Simulation summary

## Pb2TeO5 (C2/c)
DD-r²SCANH with spin-orbit coupling results
calculated VBM–CBM gap: 3.81 eV

## Bi2Te3 (Immm, orthorhombic)
r²SCAN+rVV10 results
calculated VBM–CBM gap: 0.06 eV
measured: Bi2Te3 (phase not stated): band gap = 0.15 eV (approximate value)

## LiAlH4 (Cmmm, orthorhombic)
HSE06 results
calculated VBM–CBM gap: 3.50 eV

## LiSiON (P3m1, trigonal)
HSE06 results
calculated VBM–CBM gap: 6.28 eV

## PaRe2 (I4_1/amd, tetragonal)
r2SCAN results
calculated VBM–CBM gap: 0.00 eV

## CsKTa2S6 (P1, triclinic)
HSE06 results
calculated VBM–CBM gap: 1.99 eV

## AgO (C2/m, monoclinic)
r2SCAN results
calculated VBM–CBM gap: 0.00 eV
measured: AgO (P21/c): band gap = 1.0 eV (lower end of a quoted experimental range)

## Tl2CdSnSe4 (I-42m)
HSE06 results
calculated VBM–CBM gap: 1.11 eV
measured: band gap = 1.39 eV (optical)

## KAsS2 (Pc)
rev-vdW-DF2 results
calculated VBM–CBM gap: 1.52 eV

## NaLiS (P4/nmm, tetragonal)
HSE06 results
calculated VBM–CBM gap: 4.21 eV

## Zr2TcIn (P4/mmm, tetragonal)
r2SCAN results
calculated VBM–CBM gap: 0.00 eV

## RbIO3 (R3m, rhombohedral)
HSE06 results
calculated VBM–CBM gap: 3.78 eV
measured: band gap = 4.0 eV (powder)

## tetragonal BiOCl
r²SCAN+D4 results
calculated VBM–CBM gap: 3.01 eV
measured: band gap = 3.21 eV (undoped)

## ZnSnTe5 (I-4)
HSE06 results
calculated VBM–CBM gap: 1.25 eV

## NbO2(ClO2) (P2_1, monoclinic)
HSE06 results
calculated VBM–CBM gap: 3.54 eV

## Sr2Mg7As6 (R-3, rhombohedral)
r²SCAN+rVV10 results
calculated VBM–CBM gap: 1.81 eV

## HgTh2N2Se2 (P-4m2, tetragonal)
HSE06 results
calculated VBM–CBM gap: 1.35 eV

## CuAlO2 (R-3m, rhombohedral)
HSE06 results
calculated VBM–CBM gap: 2.46 eV

## CaMgMo2O8 (P-3m1, trigonal)
HSE06 results
calculated VBM–CBM gap: 5.59 eV

## Cs2TlVO4 (Imm2, orthorhombic)
HSE06 results
calculated VBM–CBM gap: 4.70 eV

## KBaCl3 (P3m1)
HSE06 results
calculated VBM–CBM gap: 6.48 eV

## GeBrF (Pna2_1, orthorhombic)
HSE06 results
calculated VBM–CBM gap: 4.32 eV

## Sc3C2Cl (P-3m1)
rev-vdW-DF2 results
calculated VBM–CBM gap: 0.46 eV

## perovskite CdSnO3
HSE06 results
calculated VBM–CBM gap: 2.61 eV
measured: band gap = 3.0 eV (powder)